Computed values

crystal & space group & case & method & remark & result & expt. \\
\hline
rock salt-type Al0.75Sc0.25N:Gd (12.5% of cations) & - & no applied stress, one SQS realization with cell contents Al30Sc12Gd6N48 & r2SCAN & not checked against measurements & a-axis length 4.350 Å & - \\
layered hexagonal (held flat) ZnO with Li on 16.7% of the cation sites and B on 16.7% of the cation sites & - & stress-free, one quasi-random Zn32Li8B8O48 cell & LDA & not checked against measurements & a-axis length 3.245 Å; c-axis lattice parameter 4.423 Å & - \\
Cr-doped wurtzite AlN with Cr on 25% of cation sites & - & no applied stress, one SQS realization with cell contents Al36Cr12N48 & PBEsol & not checked against measurements & a-axis length 3.140 Å; c-axis lattice parameter 4.983 Å & - \\
perovskite CaTiO3 with 1 Si for Ti in 8 formula units & - & stress-free, space group P-1, pseudocubic axes a ≤ b ≤ c & PBEsol & not checked against measurements & unit-cell dimension a 3.772 Å; unit-cell edge length b 3.779 Å; c-axis lattice constant 3.782 Å; volume per formula unit 53.90 Å^3; mean angle subtended at a shared anion by adjacent octahedral cations 155.5 deg; maximum deviation of the cell angles from 90° 0.8 deg & - \\
(In, Cl) co-doped rutile TiO2 with 2 In replacing Ti and 2 Cl replacing O in 8 formula units & - & lowest arrangement found, stress-free, space group Imma, the ideal rutile cell's axes a ≤ b & r²SCAN+rVV10 & not checked against measurements & unit-cell dimension a 4.836 Å; unit-cell edge length b 4.836 Å; c-axis lattice constant 3.111 Å; volume per formula unit 36.12 Å^3; maximum deviation of the cell angles from 90° 6.8 deg & - \\
zinc-blende-type ZnO alloyed with Li and In at cation fractions of 4.17% and 4.17%, respectively & - & no applied stress, one SQS realization with cell contents Zn44Li2In2O48 & r²SCAN+rVV10 & not checked against measurements & a-axis length 4.552 Å & - \\
polar orthorhombic (Pca21) Hf0.5Zr0.5O2 & - & (011) film at -1% biaxial strain, one quasi-random Hf16Zr16O64 cell & LDA & not checked against measurements & a-axis length 5.146 Å; cell parameter b 5.000 Å; c-axis lattice parameter 5.010 Å & - \\
columnar-ordered In-substituted wurtzite AlN (In on 16.7% of cation sites, filled columns parallel to the c axis) & - & Al40In8N48 cell at its equilibrium lattice parameters & r2SCAN & not checked against measurements & a-axis length 3.178 Å; c-axis lattice parameter 5.098 Å & - \\
coherent, periodic (111) multilayer of perovskite-phase SrTiO3 and LaScO3 & - & 1 and 1 cation planes in turn, stress-free, space group Pc, pseudocubic axes a ≤ b ≤ c & PBEsol & not checked against measurements & unit-cell dimension a 3.951 Å; unit-cell edge length b 3.963 Å; c-axis lattice constant 3.963 Å; volume per formula unit 62.04 Å^3; mean angle subtended at a shared anion by adjacent octahedral cations 156.6 deg; maximum deviation of the cell angles from 90° 0.4 deg & - \\
Be-Sn co-doped wurtzite GaN with 8.33% Be and 8.33% Sn on the cation sites & - & no applied stress, one SQS realization with cell contents Ga40Be4Sn4N48 & HSE06 & not checked against measurements & a-axis length 3.184 Å; c-axis lattice parameter 5.168 Å & - \\
perovskite cell of 8 SrTiO3 units with 4 of its strontium atoms replaced by barium & - & one quasi-random cell, (111) film at +2% biaxial strain, space group Cc, pseudocubic axes a ≤ b ≤ c & LDA & not checked against measurements; for one orientation of the dopants & unit-cell dimension a 3.940 Å; unit-cell edge length b 3.940 Å; c-axis lattice constant 3.944 Å; volume per formula unit 61.19 Å^3; mean angle subtended at a shared anion by adjacent octahedral cations 172.9 deg; maximum deviation of the cell angles from 90° 1.1 deg & - \\
B2 YMg & - & - & RPBE & - & unit cell dimension a 3.847 Å & a = 3.789 Å (diffraction) \\
Ti6Ge5 & Ibam & axis convention c < a < b & r2SCAN & - & unit cell dimension a 7.931 Å; cell parameter along the b axis 16.877 Å; c-axis lattice parameter 5.213 Å & a = 7.954, b = 16.915, c = 5.233 Å (diffraction, on the paper's own axes) \\
polar orthorhombic (Pca21) HfO2 with 6.25% Si on the cation sites, the dopants filling adjacent cation planes in turn, normal to the b axis & - & Hf30Si2O64 cell at its equilibrium lattice parameters & LDA & not checked against measurements & a-axis length 5.195 Å; cell parameter b 4.955 Å; c-axis lattice parameter 4.982 Å & - \\
Ge-doped zinc-blende Zn0.67Mg0.33O (2.08% of cation sites) with 2.08% compensating cation vacancies & - & no applied stress, one SQS realization with cell contents Zn30Mg16GeO48 & r²SCAN+rVV10 & not checked against measurements & a-axis length 4.544 Å & - \\
rock salt-type Al0.67Sc0.33N:B (8.33% of cations) & - & no applied stress, one SQS realization with cell contents Al28Sc16B4N48 & r²SCAN+rVV10 & not checked against measurements & a-axis length 4.230 Å & - \\
Mg-Zr co-doped wurtzite GaN with 16.7% Mg and 16.7% Zr on the cation sites & - & (0001)-oriented film at +2% biaxial strain, single Ga32Mg8Zr8N48 special quasirandom structure & PBEsol & not checked against measurements & a-axis length 3.355 Å; c-axis lattice parameter 5.115 Å & - \\
Zr3Pd4 & R-3 & - & r2SCAN & - & a-axis length of the hexagonal cell 12.564 Å; hexagonal lattice constant c 5.547 Å & - \\
zinc blende Al0.67Sc0.33N with Y on 16.7% of the cation sites & - & stress-free, one quasi-random Al24Sc16Y8N48 cell & LDA & not checked against measurements & a-axis length 4.631 Å & - \\
Mg,O-codoped wurtzite AlN with 2.08% of the cation sites occupied by Mg and 2.08% of the anion sites by O & - & no applied stress, one SQS realization with cell contents Al47MgN47O & LDA & not checked against measurements & a-axis length 3.092 Å; c-axis lattice parameter 4.946 Å & - \\
layered hexagonal (held flat) Al0.83Sc0.17N with La on 4.17% of the cation sites & - & stress-free, one quasi-random Al38Sc8La2N48 cell & PBEsol & not checked against measurements & a-axis length 3.418 Å; c-axis lattice parameter 4.277 Å & - \\
wurtzite AlN with Zn on 25% of the cation sites and Ta on 12.5% of the cation sites & - & stress-free, one quasi-random Al30Zn12Ta6N48 cell & HSE06 & not checked against measurements & a-axis length 3.195 Å; c-axis lattice parameter 5.079 Å & - \\
HfOsGe & P-62m & - & r2SCAN & - & unit cell dimension a 6.689 Å; c-axis lattice parameter 3.784 Å & - \\
planar-constrained hexagonal h-AlN with 33.3% of the cations replaced by Lu & - & no applied stress, one SQS realization with cell contents Al32Lu16N48 & LDA & not checked against measurements & a-axis length 3.461 Å; c-axis lattice parameter 4.384 Å & - \\
rock salt-type AlN:Sc (29.2% of cations) & - & no applied stress, one SQS realization with cell contents Al34Sc14N48 & r2SCAN & - & a-axis length 4.196 Å & - \\
planar-constrained hexagonal h-AlN with 4.17% of the cations replaced by Gd & - & no applied stress, one SQS realization with cell contents Al46Gd2N48 & r²SCAN+rVV10 & not checked against measurements & a-axis length 3.320 Å; c-axis lattice parameter 4.204 Å & - \\
perovskite LaAlO3 & - & (001) film at -2% biaxial strain, space group I4/mcm, pseudocubic axes a ≤ b & PBEsol & not checked against measurements & unit-cell dimension a 3.704 Å; unit-cell edge length b 3.704 Å; c-axis lattice constant 3.850 Å; volume per formula unit 52.82 Å^3; mean angle subtended at a shared anion by adjacent octahedral cations 169.9 deg & - \\
rock salt GaN with Mg on 33.3% of the cation sites and Nb on 16.7% of the cation sites & - & stress-free, one quasi-random Ga24Mg16Nb8N48 cell & r2SCAN & not checked against measurements & a-axis length 4.312 Å & - \\
wurtzite Al0.75Sc0.25N with Ga on 8.33% of the cation sites & - & (0001) film at -2% biaxial strain, one quasi-random Al32Sc12Ga4N48 cell & r²SCAN+rVV10 & not checked against measurements & a-axis length 3.159 Å; c-axis lattice parameter 5.122 Å & - \\
O-deficient orthorhombic Pca2_1 HfO2 with uncompensated vacancies on 1.56% of the O sites & - & (001) thin film biaxially strained by -2%, Hf32O63 simulation cell & LDA & not checked against measurements & a-axis length 5.078 Å; cell parameter b 4.877 Å; c-axis lattice parameter 5.061 Å & - \\
Sr-Si co-doped wurtzite AlN with 8.33% Sr and 8.33% Si on the cation sites & - & no applied stress, one SQS realization with cell contents Al40Sr4Si4N48 & r2SCAN & not checked against measurements & a-axis length 3.159 Å; c-axis lattice parameter 5.083 Å & - \\
wurtzite AlN with B on 4.17% of the cation sites and Y on 4.17% of the cation sites & - & stress-free, one quasi-random Al44B2Y2N48 cell & PBEsol & not checked against measurements & a-axis length 3.119 Å; c-axis lattice parameter 4.982 Å & - \\